First-principles data

Ta_Sc in Sc2Rh5B2Ge [P4/mbm] (1/8 substitution) was studied in DFT-HSE06, where its density of states within about 0.4 eV of the Fermi energy equals 0.206 states/eV per atom.
an In2AlSb3(010) slab [Imm2] (20.3 Å thin film) was studied in HSE06@PBE, where its calculated Eg (direct) equals 1.143 eV.
Within DFT-HSE06, a TiCoAl2(11-20) slab [R-3m] (4.1 Å thin film) is found to have a calculated energy band gap of 0.00 eV.
Y8CTe3S3 [R-3m] was studied in GAM, where its density of states within about 0.4 eV of the Fermi energy equals 0.444 states/eV per atom.
Within WC, Va_Zr^0 (site 1 of 3) in Zr5S8 [C2/m] (26 atoms per supercell) is found to have a density of states within about 0.4 eV of the Fermi energy of 0.374 states/eV per atom.
Within MS-B86bl, Zr_Ti in TiAl3 (titanium trialuminide) [C2/m] (1/9 substitution) is found to have a density of states within about 0.4 eV of the Fermi energy of 0.511 states/eV per atom.
a TiAg4(100) slab [I4/m] (16.1 Å thin film) was studied in DFT-r2SCAN, where its density of states within about 0.2 eV of the Fermi energy equals 0.637 states/eV per atom.
Va_Cd^0 (site 1 of 2) in CdSnSe2 [P-1] (24-atom simulation cell, with respect to the elemental phases) was studied in SCAN+rVV10 (remark: doubtful: it includes the strain energy of another functional's geometry), where its energy of formation equals 1.10 eV.
Within DFT-PBEsol, CsAuClF2 [C2/m] is found to have a G_VRH of 3.37 GPa, an aggregate Young's modulus Y (VRH) of 9.11 GPa, a VRH Poisson's ratio of 0.350, a longitudinal sound speed in the polycrystalline material of 1.720 km s⁻¹ and a shear sound speed (polycrystalline) of 0.825 km s⁻¹.
Within DFT-r2SCAN, an YSc2N3(100) slab [Pmmn] (8.1 Å thin film) is found to have a conduction band minimum below the vacuum level of 2.69 eV.
Within MACE-MPA-0 (machine-learned potential), TiV5Pd3 [Fmm2] (remark: doubtful: it relaxed to a cell whose proportions differ from the given one's by over 8%) is found to have a G_VRH of 42.07 GPa, an aggregate Young's modulus Y (VRH) of 115.2 GPa, a highest Gamma-point phonon wavenumber of the calculated cell of 264.9 cm^-1, a ΔH_mix relative to Ti2Pd (I4/mmm) and V2Pd (I4/mmm) of 17.22 meV per atom, a VRH Poisson's ratio of 0.369 and a longitudinal sound speed in the polycrystalline material of 5.058 km s⁻¹.
Within DFT-HSE06, a K2VBr6(111) slab [Fm-3m] (17.6 Å thin film) is found to have a largest local magnetic moment (spin contribution) of 1.083 μB.
Ba2Ru3O10 [C2/m] was studied in SevenNet-0 (machine-learned potential), where its bulk modulus B0 equals 58 GPa.
Within DFT-r2SCAN, an atomically thin sheet of WMoS4 is found to have a conduction band minimum below the vacuum level of 4.25 eV.
A (100) film of MgScHf (about 8 Å thick, with In for the outermost Mg) was studied in rev-vdW-DF2, where its calculated energy band gap equals 0.00 eV.
Within DFT-PBEsol, Be2Zn2STe3 [P-4m2] is found to have a calculated largest energy gap near the Fermi level of 1.221 eV and a calculated highest occupied to lowest unoccupied eigenvalue gap of 1.221 eV.
Within DFT-PBEsol, Va_Mo^0 (next to 1 Mo, 4 Ta and 3 W) in Ta3W2Mo4 [P-3m1] (36-atom simulation cell, with respect to the elemental phases) is found to have an energy of formation of 4.09 eV.
Within DFT-PBEsol, In_Sc^0 (10-fold site) in Sc4In2O [I4/mmm] (35-atom simulation cell, with respect to the elemental phases) is found to have an energy of formation of 1.00 eV.
Within DFT-r2SCAN, Hf_Ca in scheelite calcium wolframate (10% Hf doping) is found to have a cell parameter a of 5.203 angstrom, a lattice parameter c of 11.23 angstrom, a ⟨d⟩ from the doped site to its 8 NNs of 2.222 angstrom and a lattice volume change on a per-atom basis of -2.491 %.
a CrRh(100) slab [Cmmm] (11.4 Å thin film) was studied in DFT (LDA), where its density of states within about 0.2 eV of the Fermi energy equals 1.419 states/eV per atom.
Co_Fe (next to 1 B, 4 Fe, 1 Nb and 4 Ta) in TaNbFe2B2 [Amm2] (1/10 substitution) was studied in DFT-r2SCAN, where its cell parameter a equals 3.074 angstrom, its b-axis lattice constant equals 3.221 angstrom, its lattice parameter c equals 13.91 angstrom, its ⟨d⟩ from the doped site to its 10 NNs equals 2.619 angstrom and its lattice volume change on a per-atom basis equals -0.139 %.
Ti2ZnN [P63/mmc] was studied in SOGGA11, where its density of states within about 0.4 eV of the Fermi energy equals 0.556 states/eV per atom.
Within optB88-vdW, a (110)-oriented film of Rh5Ni (parent-cubic {100} orientation, thickness of about 8 Å, with replacement of the outermost nickel by platinum) is found to have a work function Φ of 5.26 eV.
Hg_Al in beta-Mn-type Mo3Al2C (1/8 substitution) was studied in optB86b-vdW, where its density of states within about 0.4 eV of the Fermi energy equals 0.643 states/eV per atom.
Within rVV10, a neutral Sn-on-Te antisite in HfSnS2Te2 [P-3m1] (24-atom cell) is found to have a mean radial displacement of the defect's first coordination shell (positive outward) of 0.017 angstrom and a largest atomic shift in the host crystal of 0.245 angstrom.
Within DFT-r2SCAN, an Y2Ni2Se(10-11) slab [R-3m] (13.4 Å thin film) is found to have a mean NN distance of 2.616 angstrom, a film thickness (nucleus to nucleus) of 12.32 angstrom and a minimum nearest-neighbour distance of 2.257 angstrom.
A (11-20) film of TlCdInBr6 (about 10 Å thick, with I for the outermost Br) was studied in HISS+SOC, where its ionisation energy equals 7.23 eV.
Within optB88-vdW, Va_Zr^0 (next to 1 Hf, 12 Zn and 3 Zr) in HfZr3Zn8 [P3m1] (36-atom simulation cell, with respect to the elemental phases) (remark: doubtful: it includes the strain energy of another functional's geometry) is found to have an energy of formation of 1.43 eV.
BaMnF6 [R-3m] was studied in SOGGA11, where its magnetic moment per atom equals 0.38 μ_B/atom.
Within MACE-MPA-0 (machine-learned potential), the (11-20) face of SrTa2O6 (strontium metatantalate) [P-31m] (10.6 Å thin film) is found to have a surface formation energy of 0.85 J m-2.
Si_Ge^0 (site 5 of 5) in Sn4SiGe5 [Cm] (30-atom simulation cell, with respect to the elemental phases) was studied in DFT-HSE06 (remark: doubtful: it includes the strain energy of another functional's geometry), where its energy of formation equals 0.18 eV.
Within DFT-PBEsol, wolframite-type nickel(II) molybdate [P2/c] (remark: not the ground state) is found to have a largest local magnetic moment (spin contribution) of 1.476 μB. Experimentally, NiMoO4 (C2/m) has an ordered moment of 1.45 μB (for Ni, 1.5 K, neutron powder diffraction).